DFT results

Q: What does DFT-PBEsol give for HfNbVMoO8 in Pmmm?
A: The formation energy from the elements is -2.53 eV per atom.

Q: What does DFT-PBEsol give for Al4NPAs2 in Cm (-3% biaxial strain in the (001) plane)?
A: The strain energy E_s is 14.68 meV atom⁻¹ and the mean biaxial stress (tension positive) is -4.321 GPa.

Q: What does PET-OMat-S (machine-learned potential) give for Ru4Pt2NiAl7 in P4mm (at p = 12 GPa)?
A: The average volume per atom is 12.9 Å3/atom.

Task: estimate the DFT (LDA) result for WMoSe2Te2 in P21/m (+1.6% biaxial strain in the (001) plane).
Answer: calculated E_g 0.00 eV

Task: estimate the rSCAN result for C15 CaAl2.
Answer: N(E) within ~0.2 eV of E_F 0.432 states/eV per atom

Task: estimate the HSE03 result for InSbSe2Te in R3m.
Answer: calculated min. direct gap 1.101 eV

Task: estimate the CHGNet 0.3.0 (machine-learned potential) result for Al2Cu in P-3m1 (+2.4% (0001) biaxial strain).
Answer: average volume per atom 15.2 Å3/atom
Experimentally, unstrained Al2Cu (I4/mcm) has a volume of 14.96 Å³/atom (diffraction).

Task: estimate the HSE06@PBE result for Ge6SeTe5 in Cm (+1% biaxial strain in the (001) plane).
Answer: calculated E_g 0.66 eV

Q: What does DFT-r2SCAN give for PtNi3Al4 in P4/mmm (+0.8% (001) biaxial strain)?
A: The DOS at the Fermi level is 0.407 states/eV per atom.

Task: estimate the MACE-MPA-0 (machine-learned potential) result for TeMoO6 in P4mm.
Answer: modulus of rigidity (Hill average) 89.56 GPa, VRH-averaged elastic modulus E 223.8 GPa, C11 296.8 GPa, C12 175.0 GPa, C13 42.88 GPa and C33 260.2 GPa

Q: What does DFT-PBEsol give for Pb2SbVO6 in Pmm2?
A: The net spin moment is 0.12 μ_B/atom.

Q: What does DFT-PBEsol give for Cs2ZrF4Br2 in P4/mmm (+2% uniaxial strain along [001]) (remark: doubtful)?
A: The DOS at the Fermi level is 0.386 states/eV per atom.

Q: What does DFT-r2SCAN give for RbMg2AsSe in I-4m2?
A: The formation energy from the elements is -0.91 eV per atom.

Task: estimate the DFT-PBEsol result for Ga3Al3N5As in Cm.
Answer: N(E) within ~0.4 eV of E_F 0.049 states/eV per atom

Task: estimate the MACE-MPA-0 (machine-learned potential) result for NbCoNi2Al2 in Amm2 (remark: doubtful: it relaxed to a cell whose proportions differ from the given one's by over 8%; without LO-TO splitting).
Answer: highest phonon wavenumber at q = 0 (without LO–TO splitting) 323 cm⁻¹

Task: estimate the DFT-PBE result for cubic calcium zirconate.
Answer: average volume per atom 14.2 Å3/atom
As measured, CaZrO3 (Pm-3m) has a volume of 12.99 Å³/atom (diffraction).

Q: What does DFT-PBEsol give for cubic barium titanate (uniaxial strain ∥ [001]: -1%)?
A: The calculated E_g is 1.72 eV.
Experimentally, unstrained BaTiO3 (Pm-3m) has a band gap of 3.41 eV (thermal gap from high-temperature equilibrium conductivity (above 600 C), conductivity minimum vs PO2).

Q: What does PET-OMAD-S (machine-learned potential) give for beta-bismuth trifluoride (-1.5% (001) biaxial strain)?
A: The average volume per atom is 14.0 Å3/atom.
Measurements on unstrained BiF3 (Fm-3m) find a volume of 12.09 Å³/atom (295 K, diffraction).

Q: What does rev-vdW-DF2 give for TiSi2O6 in C2 (remark: doubtful: it includes the strain energy of another functional's geometry)?
A: The formation energy from the elements is -2.99 eV per atom.

Q: What does DFT-PBEsol give for NbRu in P4/mmm (uniaxial strain ∥ [110]: +2.4%) (remark: doubtful)?
A: The strain energy E_s is 3.993 meV atom⁻¹.

Q: What does DFT-PBEsol give for La3Ag3Si2Ge in P-6 (+1% biaxial strain in (0001), no Poisson relaxation) (remark: doubtful)?
A: The N(E) within ~0.2 eV of E_F is 0.179 states/eV per atom.

Task: estimate the DFT-PBEsol result for NdVO3 in Pm-3m (at 6 GPa).
Answer: calculated E_g 0.00 eV

Q: What does DFT (LDA) give for W4SeTe7 in Pm (+1.5% (001) biaxial strain)?
A: The N(E) within ~0.4 eV of E_F is 0.298 states/eV per atom, the strain energy E_s is 6.101 meV atom⁻¹ and the mean biaxial stress (tension positive) is 2.704 GPa.

Task: estimate the r2SCAN+D3(BJ) result for Cu2InAlO4 in P-3m1.
Answer: lowest zone-center optical phonon frequency (negative if imaginary) 50.88 cm⁻¹